DFT results

Q: What does DFT (PBEsol) give for La6AsP3Se2 (C2) (+0.8% biaxial strain in the (100) plane)?
A: The volume is 27.4 Å³/atom.

Task: estimate the SOGGA result for cubic CoPt3Si8 (Pm-3m, #221).
Answer: volume 14.8 Å³/atom

Task: estimate the HSE06 hybrid DFT result for orthorhombic Rh5Sb3 (Cmmm, #65).
Answer: volume 16.1 Å³/atom

Task: estimate the r2SCAN meta-GGA result for tetragonal Cs2I2K2O (I4/mmm, #139).
Answer: volume 40.6 Å³/atom

Task: estimate the PET-OMAD-S (machine-learned potential) result for monoclinic O2Sr (C2/c, #15) (at 10 GPa).
Answer: volume 12.4 Å³/atom
Experimentally, O2Sr (I4/mmm) at ambient pressure has a volume of 13.76 Å³/atom (diffraction).

Task: estimate the PET-OMAD-S (machine-learned potential) result for orthorhombic Au4Ca3Sb4Sr (Fmm2, #42).
Answer: volume 25.3 Å³/atom

Q: What does r2SCAN meta-GGA give for orthorhombic Cr2Ge3Sn (Amm2, #38)?
A: The volume is 14.9 Å³/atom.

Task: estimate the HISS result for NTi (+1.2% biaxial strain parallel to (111)).
Answer: volume 9.4 Å³/atom
Experiment gives unstrained NTi (Fm-3m) a volume of 9.51 Å³/atom (diffraction).

Task: estimate the r2SCAN+rVV10 result for tetragonal F2Mn2OSr2Te2 (I4/mmm, #139) (uniaxial strain ∥ [110]: -1%).
Answer: volume 19.8 Å³/atom

Q: What does Tersoff (force field) give for orthorhombic CSi7 (Pmm2, #25) (uniaxial strain ∥ [010]: -1.2%)?
A: The volume is 16.9 Å³/atom.

Q: What does r2SCAN+SOC give for RhPt2Zn (Cmmm) (-3% biaxial strain in the (001) plane)?
A: The volume is 13.9 Å³/atom.

Q: What does PET-OMAD-S (machine-learned potential) give for orthorhombic Ru5Ta2W (Fmm2, #42)?
A: The volume is 14.7 Å³/atom.